Simulation summary

With HSE06@PBE, we obtain for ordered Ba0.5Sr0.5HfO3 (space group I-42m) a calculated smallest direct gap of 5.744 eV.

Calculations on Mg3SSeTe (space group P3m1) (-0.5% strain applied along the [11-20] axis) with CHGNet 0.3.0 (machine-learned potential) yield an E_strain of 0.048 meV/atom and a longitudinal stress in uniaxial tension (+) or compression (−) of -0.111 GPa.

Calculations on sodium cobalt tantalum oxide (Na2Co3TaO8) (space group P1) with DFT (r2SCAN) yield a magnetic moment of 0.0 μB/atom.

When Co (Fm-3m) is measured, the volume is 11.13 Å³/atom (291 K, diffraction). Calculations on Co (space group Im-3m) with DFT (PBE) yield an average volume per atom of 11 Å^3/atom.

Calculations on zirconium tantalum carbide (Zr4TaC5) (space group I4/mmm) (under uniaxial strain of +1.6% in the [100] direction, other dimensions fixed) with SevenNet-0 (machine-learned potential) yield an E_strain of 4.345 meV/atom and a longitudinal stress in uniaxial tension (+) or compression (−) of 6.759 GPa.

With PET-OMat-S (machine-learned potential), we obtain for Cs2AgSbI6 (space group P4/mmm) (at 2 GPa) an average volume per atom of 41 Å^3/atom.

With PBE+D3(BJ), we obtain for AlB5P6 (space group Amm2) a ρ of 2.272 g/cm^3, a mean distance to the closest neighbouring atom of 1.881 angstrom, a lattice parameter a of 6.807 angstrom, a cell parameter along the b axis of 3.276 angstrom, a unit cell dimension c of 17.49 angstrom and a mean first-shell distance ⟨R⟩ for the P site of 1.878 angstrom.

Calculations on ordered InGa0.5Al0.5O3 (space group Cm) (+1.6% strain applied along the [010] axis) with DFT (PBE) yield an average volume per atom of 12 Å^3/atom.

Experimentally, HfO2 (phase not stated) has a smallest direct gap of 5.9 eV. With mBJ, we obtain for rutile hafnium oxide a calculated smallest direct gap of 5.600 eV.

Calculations on ordered In0.5Al0.5As0.25Sb0.75 (space group Pmm2) with DFT (PBE) yield a harmonic mean of the directional hole effective masses of 0.078 mₑ.

Calculations on Ti4Se5Te3 (space group Pm) with PBE+D3(BJ) yield a formation enthalpy of -0.8 eV per atom.

With PET-OMat-S (machine-learned potential), we obtain for ordered RuGe0.75Si0.25 (space group R3) a Voigt–Reuss–Hill shear modulus of 74.19 GPa, a Hill Young's modulus EH of 194.6 GPa, a C11 of 289.6 GPa, a C12 of 122.7 GPa, a C13 of 102.1 GPa and a C33 of 316.6 GPa.

With DFT (PBEsol), we obtain for CsPt2Se3 (space group R-3m) (on the lattice of CsPt2S3) (remark: doubtful) a harmonic mean of the directional hole effective masses of 1.157 mₑ.

With DFT (PBE), we obtain for Cd2S2SeZn (space group Imm2) (-1.6% (010) biaxial strain) a lattice parameter a of 4.046 angstrom, a cell parameter along the b axis of 4.206 angstrom, a unit cell dimension c of 17.44 angstrom, a ρ of 4.847 g/cm^3, a mean distance to the closest neighbouring atom of 2.482 angstrom and a minimum first-shell distance around Se of 2.486 angstrom.

With PET-OMAD-S (machine-learned potential), we obtain for platinum nickel silicide (PtNiSi2) (space group Pmn21) an average volume per atom of 13 Å^3/atom.

Calculations on cesium strontium chloride (CsSrCl3) (space group Cm) with HSE06@PBE yield a calculated energy gap of 6.4 eV.

Calculations on HfMoO5 (space group Pm) (-1.5% biaxial strain in the (001) plane) with PET-OMat-S+D3(BJ) (machine-learned potential) yield an average volume per atom of 13 Å^3/atom.

Calculations on barium titanium ruthenium oxide (Ba2TiRuO6) (space group P4/mmm) with DFT (PBEsol) (remark: doubtful) yield a magnetic moment of 0.1 μB/atom.

Calculations on PbBi (space group P-6m2) with TPSS yield an electronic density of states near the Fermi level (within about 0.2 eV) of 0.581 states/eV per atom and an average band velocity magnitude at EF of 11.02 10⁵ m/s.

Calculations on platinum cobalt silicide (PtCoSi) (space group F-43m) with DFT (PBE) yield an average volume per atom of 14 Å^3/atom.

Calculations on GaAlN2 (space group P3m1) with SCAN yield an average volume per atom of 11 Å^3/atom.

With PET-MAD-S 1.6 (machine-learned potential), we obtain for zinc-blende ZnS (space group F-43m) (under uniaxial strain of +2% in the [111] direction, other dimensions fixed) a lowest q = 0 optical phonon frequency ν_opt (minus sign if imaginary) of 264.3 cm-1.

Calculations on B2GaN2P (space group Amm2) with DFT-LDA yield an electron effective mass of 0.34 mₑ.

With HSEsol, we obtain for a two-dimensional (2D) nanosheet of ordered AlSe0.5S0.5 a calculated energy gap of 2.8 eV.

With RPBE, we obtain for cadmium cobalt oxide (CdCoO2) (space group P-4m2) (remark: not the ground state) a magnetic moment of 0.8 μB/atom.

With rev-vdW-DF2, we obtain for lead tin oxide (PbSnO2) (space group Pma2) an electron effective mass of 0.37 mₑ.

With r2SCAN+rVV10, we obtain for In4GeTe7 (space group P-3m1) an average volume per atom of 31 Å^3/atom.

With PBE+D3(BJ), we obtain for Hf2ZrTaSe8 (space group P2/m) (+1% uniaxial strain along [010]) an average volume per atom of 23 Å^3/atom.

In experiments on VTe (P63/mmc), the volume is 20.61 Å³/atom (diffraction). Calculations on vanadium monotelluride (VTe) (space group Cmcm) with DFT (PBEsol) yield an average volume per atom of 21 Å^3/atom.

With r2SCAN+SOC, we obtain for antiperovskite InNSc3 (-3% (001) biaxial strain) a calculated energy gap of 0.0 eV.

With DFT (r2SCAN), we obtain for a two-dimensional (2D) nanosheet of tantalum diselenide (TaSe2) (at the lattice parameters of TaS2) an electronic density of states near the Fermi level (within about 0.2 eV) of 0.782 states/eV per atom.

With vdW-DF, we obtain for the Ag-Sn compound Ag2Sn3 (space group P-3m1) (-3% strain applied along the [11-20] axis) an electronic density of states near the Fermi level (within about 0.2 eV) of 0.439 states/eV per atom.